1. RhPtAl2 [Pmmm, no. 47]: MACE-MPA-0 (machine-learned potential) formation energy from the elements -1.0 eV atom⁻¹
2. Ag2ZnHfTe4 [I-42m]: PBEsol bulk elastic modulus 49 GPa
3. Sn2ZrSe6 [R-3], -3.6% biaxial strain in the (0001) plane: r2SCAN computed E_gap 0.5 eV
4. B19 TiPt: MEAM (force field) volume 16 Å^3/atom; vs measured: TiPt (Pm-3m): volume = 16.26 Å³/atom (diffraction)
5. Sr2Sc [R-3m]: HISS volume 43 Å^3/atom
6. HfSn3O8 [Pmmm, no. 47]: r2SCAN formation energy from the elements -2.3 eV atom⁻¹
7. galena (lead monosulfide) [Fm-3m, no. 225], +1% [110] uniaxial strain: PBEsol (remark: without LO-TO splitting) highest phonon wavenumber at q = 0 (without LO–TO splitting) 69 cm-1; vs measured: unstrained PbS (Fm-3m): highest zone-centre phonon = 65 cm⁻¹ (at 300 K)
8. FeSi-type ruthenium monosilicide, +0.5% [110] uniaxial strain: SOGGA11 volume 14 Å^3/atom
9. RbCa2Cl5 [Immm], +3.6% shear strain between [010] and [100]: PBEsol (remark: without LO-TO splitting) highest phonon wavenumber at q = 0 (without LO–TO splitting) 253 cm-1
10. lanthanum lutetium oxide [P-6m2, no. 187]: r2SCAN+D3(BJ) (remark: without LO-TO splitting) highest phonon wavenumber at q = 0 (without LO–TO splitting) 638 cm-1
11. MgScPtCu [F-43m]: PBEsol bulk elastic modulus 116 GPa
12. Zr6GaSb [Pm-3, no. 200]: LDA electronic density of states near the Fermi level (within about 0.2 eV) 1.326 states/eV per atom
13. L21 Co2MnGa, +2% equibiaxial strain in (111): vdW-DF-cx electronic density of states near the Fermi level (within about 0.2 eV) 0.633 states/eV per atom, mean Fermi velocity ⟨v_F⟩ 1.829 10⁵ m/s, spin polarization ratio near the Fermi energy 66.62 %, largest on-site spin moment 2.754 μB; vs measured: unstrained Co2MnGa (L21, Fm-3m): ordered moment = 3 μB (for Mn)
14. β-copper tetraiodomercurate [I-42m, no. 121]: SevenNet-l3i5 (machine-learned potential) highest Γ-point phonon frequency of the simulation cell 132.0 cm-1
15. LaAuZnP2 [P3m1, no. 156], in the LaAuZnAs2 lattice: SCAN+rVV10 electronic density of states near the Fermi level (within about 0.2 eV) 0.057 states/eV per atom
16. YZrB4 [Immm, no. 71]: PBEsol longitudinal wave velocity of the polycrystalline aggregate 9.206 km/s, polycrystalline shear wave velocity 5.989 km/s, Debye temperature from elastic constants 882.2 K